Simulation summary

* ClLiNTa (P-6m2): PET-OMat-S (machine-learned potential) formation energy from the elements -0.8 eV/atom
* AlNbO6Pb2 (Amm2): MACE-MPA-0 (machine-learned potential) incompressibility 110 GPa
* CuFe8Ni3 (P-3m1): SevenNet-0 (machine-learned potential) arithmetic mean of the Voigt and Reuss shear moduli 24.00 GPa, E_Hill 65.80 GPa, C11 176.2 GPa, C12 64.49 GPa, C13 34.29 GPa, C33 153.6 GPa
* MoN2Zr (R-3m), biaxially strained by +1.5% in the (10-10) plane: PBE perpendicular strain ε⊥ along the (10-10) normal -1.658 %
* Co2VSi (Fm-3m), on the lattice of Co2FeSi: r2SCAN mean density of states in a window of roughly ±0.2 eV centred on EF 0.613 states/eV per atom, average Fermi velocity 2.546 10⁵ m/s, spin polarisation of the electronic states near the Fermi level 99.62 %, maximum local spin moment 1.192 μB
* hcp Rh (P63/mmc): LDA (remark: without LO-TO splitting) highest-frequency Γ mode without LO–TO splitting 264 cm^-1
* ZrSb2O (Cmmm): PBEsol average volume per atom 24 A^3/atom
* corundum-type In2O3 (R-3c), +3% shear strain between [1-100] and [0001]: r2SCAN computed lowest direct bandgap 1.826 eV [observed: unstrained In2O3 (cubic bixbyite, Ia-3): band gap 2.7 eV (single crystal, photoemission)]
* PPbSbZn (Pmm2): r²SCAN+D3(BJ) mean density of states in a window of roughly ±0.2 eV centred on EF 0.128 states/eV per atom
* S2W, sheet, -1% equibiaxial in-plane strain: PBEsol computed lowest direct bandgap 2.159 eV
* CaNi4O8 (R-3m), -2.4% biaxial strain in the (0001) plane: PBE lattice parameter a 5.602 angstrom, c 17.00 angstrom, density 4.343 g/cc, avg. NN distance rNN 1.932 angstrom, minimum first-shell coordination distance d_min of Ni 1.885 angstrom, first-shell Ni bond distance (max.) 1.968 angstrom
* MoNbS6W, sheet: PBE vacuum work function 5.8 eV
* WMo3S3Se5 (P3m1), +1.5% shear strain between [0001] and [1-100]: PBE+D3(BJ) (remark: doubtful: the gap is so narrow that the bands may be inverted) electron band mass 0.63 m_e
* LuScSi2O7 (C2), at 2 GPa: HSE06 computed lowest direct bandgap 6.735 eV
* Br2ClK3 (P-6m2): PBEsol density 2.571 g/cc, avg. NN distance rNN 3.216 angstrom, lattice parameter a 4.429 angstrom, c 11.88 angstrom, mean K-site bond distance (CN = 6) 3.235 angstrom
* α-Ti, +1.5% [1-100] uniaxial strain, lateral dimensions fixed: PET-OMAD-S (machine-learned potential) (remark: without LO-TO splitting) highest-frequency Γ mode without LO–TO splitting 214 cm^-1
* S5Se3Sn4 (Pm): PBE+D3(BJ) average volume per atom 24 A^3/atom
* Sb2Ta3V3 (Pmm2): WC (remark: doubtful) mean density of states in a window of roughly ±0.2 eV centred on EF 0.509 states/eV per atom
* MoRu5 (Cm): LDA average volume per atom 13 A^3/atom
* Ga2AlBAs4 (Pm), +1.5% uniaxial strain along [100]: PBE average volume per atom 21 A^3/atom
* AlB3N4 (Pmm2), at 0.5 GPa: GFN1-xTB (tight binding) average volume per atom 11 A^3/atom
* Na4O4Pt (I4/m): PBEsol mean density of states in a window of roughly ±0.2 eV centred on EF 1.028 states/eV per atom
* Cd3S4Zn (P3m1): Stillinger-Weber (force field) lowest optical phonon frequency at Γ (imaginary shown as negative) 62.42 cm^-1
* S10Ta3V (Amm2): PBE+U (remark: doubtful) electron band mass 2.53 m_e
* GeO8Sn3 (Cmmm), +2% [010] uniaxial strain, lateral dimensions fixed: PBE electron band mass 0.15 m_e
* NaAgHgO2 (I4mm), at 2.5 GPa: PBEsol average volume per atom 15 A^3/atom
* Bi2Zn3 (Pn-3m): optB88-vdW computed band gap 0.0 eV
* GeSi4Sn (Imm2), biaxially strained by -0.75% in the (001) plane: PBEsol computed lowest direct bandgap 0.238 eV
* InNbO4 (P-4m2), at a pressure of 6 GPa: PBEsol lattice parameter a 3.480 angstrom, c 5.353 angstrom, density 6.962 g/cc, avg. NN distance rNN 2.010 angstrom, minimum first-shell coordination distance d_min of Nb 1.947 angstrom, first-shell Nb bond distance (max.) 1.947 angstrom
* ScZnAlC2 (P-4m2), at 6 GPa: PBEsol relative volume change -4.262 %
* WVS2Se2 (P3m1), -2% biaxial strain in the (0001) plane: PBE+rVV10L mean density of states in a window of roughly ±0.2 eV centred on EF 0.262 states/eV per atom, spin polarisation of the electronic states near the Fermi level -25.47 %, maximum local spin moment 0.722 μB
* S2SeTeV2 (P3m1): HSE06 magnetic moment per atom 0.4 μ_B/atom